First-principles data

Calculations on neutral V_O (site 4 of 4) in kaliochalcite (Cu2H3KO10S2) (supercell size: 36 atoms) with HISS (remark: doubtful) yield a calculated widest gap near the Fermi level of 3.679 eV.
Calculations on Na_Ba in tetragonal BaO4W (1 out of 8) with r2SCAN yield a calculated widest gap near the Fermi level of 5.135 eV and a calculated gap between filled and empty levels of 0.000 eV.
With HSE06, we obtain for ordered In0.5Ga0.5Sb in Pmc2_1 a calculated widest gap near the Fermi level of 0.357 eV and a calculated gap between filled and empty levels of 0.357 eV. In experiments on In0.5Ga0.5Sb (alloy, F-43m), the band gap is 0.43 eV.
Calculations on Br3Hg2Te in P2_1/c with DD-r²SCANH yield a calculated widest gap near the Fermi level of 3.176 eV and a calculated gap between filled and empty levels of 3.176 eV. Experiment gives Br3Hg2Te (P21/c) a band gap of 2.03 eV (optical absorption edge).
Calculations on ordered GaP0.125As0.875 in Cm with PBEsol yield a calculated widest gap near the Fermi level of 0.563 eV and a calculated gap between filled and empty levels of 0.563 eV.
With DD-PBE0, we obtain for Br2Cl4PtTl2 in I4/mmm a calculated widest gap near the Fermi level of 2.854 eV and a calculated gap between filled and empty levels of 2.854 eV.
Calculations on neutral V_Sn (site 1 of 3) in In2S7Sn3 in P2_1/m (supercell size: 48 atoms) with HISS (remark: doubtful) yield a calculated widest gap near the Fermi level of 0.710 eV.
Calculations on Sr_K in B6BrK3O10 in R3m (1 out of 6) with HSEsol yield a calculated widest gap near the Fermi level of 4.490 eV, a calculated gap between filled and empty levels of 1.739 eV, a net spin moment of the cell of 1 μB and a largest spin moment on one atom of 0.110 μB.